We ran MACE-MPA-0+D3(BJ) (machine-learned potential) on tetragonal AlScN₂ (space group #123) (at 8 GPa) and found that its volume is 9.7 Å^3/atom.
We ran GGA-PBEsol on cubic RuMoWTa (space group #216) and found that its volume is 15.4 Å^3/atom.
We ran HISS on tetragonal GaCuSr (space group #129) (cell parameters taken from SrRhGa) and found that its electronic density of states near the Fermi level (within about 0.2 eV) is 0.502 states/eV per atom.
We ran r2SCAN meta-GGA on orthorhombic Mo₄NbSi (space group #38) and found that its cell parameter a is 3.238 Å, its unit-cell edge length b is 4.332 Å, its length of lattice vector c is 13.18 Å, its ρ_calc is 9.068 g/cm3, its mean nearest-neighbour distance is 2.687 Å and its shortest center-to-vertex distance in the Si coordination polyhedron is 2.703 Å.
We ran r2SCAN meta-GGA on rhombohedral Zn₃Be₂S₄Te (space group #160) and found that its CBM effective mass is 0.24 m_0.
We ran PBE0+SOC on monoclinic Bi₂SrO₄ (space group #12) (-1.5% biaxial strain parallel to (100)) and found that its calculated band-gap energy is 4.31 eV.
We ran r2SCAN meta-GGA on L12-ordered NiPt₃ and found that its maximum local spin moment is 1.032 Bohr magnetons.
When BaZnOS (space group P63mc) is calculated with PET-MAD-S 1.6 (machine-learned potential), the volume is 21.4 Å^3/atom. Experimentally, BaZnOS (Cmcm) has a volume of 19.47 Å³/atom (240 K, diffraction).
When trigonal Ga₄TeS₃ (space group #156) (-0.75% biaxial strain parallel to (0001)) is calculated with vdW-DF2 (remark: without LO-TO splitting), the highest phonon wavenumber at q = 0 (without LO–TO splitting) is 303 1/cm.
When monoclinic Hg₂PdRb₂Cl₈ (space group #12) (under +1.5% shear between [010] and [001]) is calculated with r2SCAN meta-GGA, the strain energy is 0.079 meV per atom and the shear stress is 0.058 GPa.
We ran MACE-MPA-0 (machine-learned potential) on trigonal LuBaO₆I (space group #149) (+2% biaxial strain parallel to (0001)) (remark: without LO-TO splitting) and found that its highest phonon wavenumber at q = 0 (without LO–TO splitting) is 653 1/cm.
When monoclinic In₂KCs₂I₅ (space group #12) is calculated with r2SCAN meta-GGA, the CBM effective mass is 0.87 m_0.
We ran AM05 on trigonal Pt₉NiMn₂ (space group #164) (+0.8% biaxial strain parallel to (0001)) and found that its electronic density of states near the Fermi level (within about 0.4 eV) is 1.115 states/eV per atom, its spin polarisation near the Fermi level is 0.55 % and its maximum local spin moment is 3.662 Bohr magnetons.
When Ba2SrRuO6 (space group R-3) is calculated with HSE06 hybrid DFT (remark: not the ground state), the formation enthalpy is -2.11 eV per atom.
We ran PET-OMat-S (machine-learned potential) on ScNiCu (space group Imma) (remark: without LO-TO splitting) and found that its highest phonon wavenumber at q = 0 (without LO–TO splitting) is 312 1/cm.
We ran HSE06+D3(BJ) on triclinic Al₄Se₃SH₄ (space group #1) (remark: doubtful: the cell and its end members may not have kept one structure) and found that its excess enthalpy over a mechanical mixture of P1 AlSeH and P1 AlSH is 3.315 meV per atom.